Simulation summary

We ran PET-MAD-S 1.6+D3(BJ) (machine-learned potential) on a Mg<sub>2</sub>ZnS<sub>2</sub>Se(100) slab [Cmc2<sub>1</sub>, #36] (11.9 Å slab) and found that its surface energy is 0.8 J/m². We ran PBEsol on an InAlSe<sub>2</sub>(11-20) slab [R3m, #160] (7.4 Å slab) and found that its surface energy is 0.3 J/m². We ran MACE-MPA-0 (machine-learned potential) on a HfPt<sub>2</sub>Au(110) slab [P4/mmm, #123] (9.7 Å slab) and found that its surface energy is 1.1 J/m². When PrSF [P4/nmm, #129] is calculated with PBEsol, the volume is 17 Å³ per atom. Experimentally, it has a volume of 18.06 Å³/atom (diffraction). When Co<sub>2</sub>NiCu<sub>3</sub> [P3m1, #156] is calculated with PBEsol, the density of states within about 0.4 eV of the Fermi level is 0.904 states/eV per atom, the spin polarisation near the Fermi level is -47.12 % and the largest spin moment on one atom is 1.645 μB. When neutral V<sub>Ag</sub> in La<sub>2</sub>ScAg [P4mm, #99] (32-site supercell, all Δμ = 0 relative to the elemental phases) is calculated with PBEsol, the defect formation energy is 1.3 eV. When ScSiSe3 [R-3] is calculated with LDA, the mean electron mass is 0.97 electron masses. When a neutral Cu vacancy in Cs2AgCuO4 [Amm2] (32-atom cell) is calculated with LDA+U, the computed widest gap near the Fermi level is 0.868 eV and the computed gap between filled and empty levels is 0.000 eV.